Simulation summary

LDA gives MgCd₃Te₄ (Cm, no. 8) ((010)-plane biaxial strain: +1.2%) an average volume per atom of 33.9 Å^3/atom.
GGA-PBEsol predicts that ZrTiIr₄ (F4̄3m, no. 216) (under 20 GPa) has an average volume per atom of 15.1 Å^3/atom.
r²SCAN predicts that NbMo₂ (P3̄m1, no. 164) ((0001)-plane biaxial strain: +2.4%) has an average volume per atom of 16.7 Å^3/atom.
GFN1-xTB (tight binding) gives hcp Sn (P6₃/mmc, no. 194) an average volume per atom of 20.0 Å^3/atom. Measurements on Sn (I41/amd) find a volume of 27.05 Å³/atom (diffraction).
rVV10 gives WSe₃ (Pm3̄m, no. 221) an average volume per atom of 31.0 Å^3/atom.
GGA-PBE gives YZrS₂ (R3̄m, no. 166) (under 12 GPa) an average volume per atom of 17.7 Å^3/atom.
MACE-MPA-0 (machine-learned potential) predicts that FeCo₅Pd₂ (P3m1, no. 156) has an average volume per atom of 12.4 Å^3/atom.
GGA-PBE predicts that Li2BiNbO6 (R-3) has an average volume per atom of 11.6 Å^3/atom.
GGA-PBEsol predicts that Mn2OSe (P-4m2) (-2% biaxial strain in the (001) plane) has an average volume per atom of 15.5 Å^3/atom.
MACE-MPA-0 (machine-learned potential) gives InGaN₂ (P3m1, no. 156) (+1% strain applied along the [112̄0] axis) an average volume per atom of 13.9 Å^3/atom.
SevenNet-l3i5+D3(BJ) (machine-learned potential) predicts that Sc₅Al₃N₈ (R3̄m, no. 166) (-3% strain applied along the [11̄00] axis) has an average volume per atom of 9.9 Å^3/atom.
RPBE gives B2 TiRu (Pm3̄m, no. 221) an average volume per atom of 14.9 Å^3/atom. As measured, TiRu (Pm-3m) has a volume of 14.42 Å³/atom (diffraction).
LDA predicts that Ni (Fm-3m) has an average volume per atom of 10.0 Å^3/atom. Experimentally, Ni (Fm-3m) has a volume of 10.94 Å³/atom (293 K, diffraction).
GGA-PBEsol gives HgMg₃S₂Se₂ (P3m1, no. 156) an average volume per atom of 25.0 Å^3/atom.
GGA-PBEsol gives SmYAu2Bi4 (P4mm) an average volume per atom of 25.6 Å^3/atom.
MACE-MPA-0 (machine-learned potential) gives Y₄Pd₄AlBi (P4/m, no. 83) (+1.5% strain applied along the [100] axis) an average volume per atom of 22.7 Å^3/atom.